Calculated properties

At the PET-MAD-S 1.6 (machine-learned potential) level, Ge7Si4Sn3 (R3m, No. 160) shows a lowest optical phonon at the zone centre (negative if imaginary) of 30.30 cm⁻¹.

At the r2SCAN level, Al2Cr2Li2O7 (P-31c, No. 163) shows a net moment of 0.00 μB/atom.

At the HSE06 level, FePS3 (iron thiophosphate) (C2/m, No. 12) (+2.4% biaxial strain in the (001) plane) (remark: not the ground state) shows a net moment of 0.00 μB/atom.

At the r2SCAN level, a free-standing 2D crystal of SnSe (stannous selenide) (+2.4% biaxial strain in its plane) shows a lowest optical phonon at the zone centre (negative if imaginary) of 56.95 cm⁻¹.

At the MACE-MPA-0 (machine-learned potential) level, Pb2AsNbO6 (Amm2) (remark: doubtful: it relaxed to a cell whose proportions differ from the given one's by over 8%) shows an energy of formation of -1.78 eV/atom.

At the PBE level, W2Re (Fmmm) (+2% biaxial strain in the (001) plane, other dimensions held) shows a density of states within about 0.2 eV of the Fermi level of 0.790 states/eV per atom and a mean Fermi velocity of 6.381 10⁵ m/s.

At the PBEsol level, CoFeNi (Amm2, No. 38) (+3% biaxial strain in the (001) plane, other dimensions held) shows a net moment of 1.62 μB/atom. When unstrained Fe0.333Co0.333Ni0.333 (alloy, Fm-3m) is measured, the saturation moment per atom is 1.702 μB (5 K, SQUID magnetometry).

At the PBEsol level, MoScTi6 (P-6m2, No. 187) shows an energy of formation of 0.10 eV/atom.

According to PBE+D3, AlGa3N4 (Pm, No. 6) (-3% biaxial strain in the (001) plane, other dimensions held) has a calculated smallest direct gap of 2.737 eV. As measured, AlGa3N4 (alloy, P63mc) has a band gap of 3.95 eV (film, 106 nm, 300 K, spectroscopic ellipsometry).

According to rVV10, BrPSn (P3m1, No. 156) (remark: doubtful) has a mean electron mass of 0.33 m_e.

According to PBE, C5Mo3Si3 (Cm, No. 8) has a density of states within about 0.4 eV of the Fermi level of 0.318 states/eV per atom.

According to PET-OMAD-S (machine-learned potential), BCTa4 (I422, No. 97) has a shear modulus (Hill average) of 147.5 GPa, a Young's modulus (Hill average) of 371.6 GPa, an elastic constant C11 of 482.0 GPa, an elastic constant C12 of 126.3 GPa, an elastic constant C13 of 177.7 GPa and an elastic constant C33 of 396.5 GPa.

According to GW (G0W0@PBE), rhombohedral yttrium oxide fluoride (R-3m, No. 166) (started as C2/m) has a calculated smallest direct gap of 7.112 eV. In experiments on it, the band gap is 7.2 eV (powder).

According to PBEsol, Al4HfZrC5 (R3m) (+2.4% biaxial strain in the (0001) plane) has a volume of 12.2 Å³/atom.

At the PBEsol level, RuCo2NiSi8 (Cm) shows an energy of formation of -0.50 eV/atom.

At the LDA level, GeO4Sn (F-43m, No. 216) (remark: doubtful) shows a hole mass (harmonic mean over directions) of 2.265 m_e.